crystal & space group & case & theory & remark & result & measured \\
\hline
scheelite-type PbWO$_4$ & I4$_1$/a, tetragonal & starting from the C2/c structure & DFT-PBEsol & - & ΔH$_f$ -1.9 eV/atom & formation enthalpy -1121 kJ/mol (298 K, Kubaschewski's thermochemical tables) \\
η-Ti3N2 & R-3m & at 10 GPa & DFT (r2SCAN) & - & cell volume per atom 11 Å^3/atom & - \\
SbAsN$_2$O$_2$ & P1, triclinic & - & hybrid DFT (HSE06) & - & calculated band gap 3.2 eV & - \\
TiPSe & Immm, orthorhombic & - & PET-OMat-S (machine-learned potential) & without LO-TO splitting & maximum zone-center phonon frequency (no LO-TO splitting) 340 1/cm & - \\
γ′-GaSe & R-3m & -4.5% biaxial strain in the (0001) plane & HSEsol & - & calculated band gap 2.3 eV & unstrained GaSe (P-6m2): band gap 1.94 eV (band-edge photoluminescence peak) \\
CsKCd$_2$P$_2$ & P$\bar{3}$m1, trigonal & - & DFT-PBEsol & - & calculated direct gap E$_g$,dir 0.338 eV & - \\
Cs$_2$CaMgSb$_2$ & P$\bar{4}$m2, tetragonal & - & mTASK & - & m$_h$* (harmonic average over directions) 1.005 mₑ & - \\
AgAl$_3$As$_2$Te$_2$ & P$\bar{4}$m2, tetragonal & - & PBEsol+D3(BJ) & - & electron effective mass m* 0.37 mₑ & - \\
Mo$_2$WAl & P4/mmm, tetragonal & - & DFT (r2SCAN) & - & density of states N(E) averaged over approximately E$_F$ ± 0.2 eV 0.838 states/eV per atom; Fermi-surface average of v$_F$ 3.496 10⁵ m/s; G$_H$ 85.93 GPa; isotropic Young's modulus in the Voigt–Reuss–Hill (VRH) scheme 229.8 GPa; elastic tensor component C$_{11}$ 313.8 GPa; elastic tensor component C$_{12}$ 192.7 GPa & - \\
MgNiSb & F-43m & on the lattice of InNiSb & DFT (r2SCAN) & - & net spin moment 0.0 Bohr magnetons per atom & - \\
WMoSi$_3$C$_5$ & R3m, rhombohedral & - & PET-OMat-S (machine-learned potential) & without LO-TO splitting & maximum zone-center phonon frequency (no LO-TO splitting) 792 1/cm & - \\
CuSc$_2$InN & P4/mmm, tetragonal & - & hybrid DFT (HSE06) & - & ΔH$_f$ -0.8 eV/atom & - \\
NaCeS$_2$ & R$\bar{3}$m, rhombohedral & same cell size and shape as NaCeSe$_2$ & DFT-PBEsol & without LO-TO splitting & maximum zone-center phonon frequency (no LO-TO splitting) 223 1/cm & - \\
SrCa₂AuN & P4/mmm, no. 123 & - & DFT (r2SCAN) & - & cell volume per atom 24 Å^3/atom & - \\
CaZn$_5$Te$_6$ & P$\bar{3}$1m, trigonal & - & DFT-PBEsol & - & ΔH$_f$ -0.3 eV/atom & - \\
Ag$_2$In$_2$Se$_3$Te & C2, monoclinic & - & DFT-PBEsol & - & bulk elastic modulus 51 GPa & - \\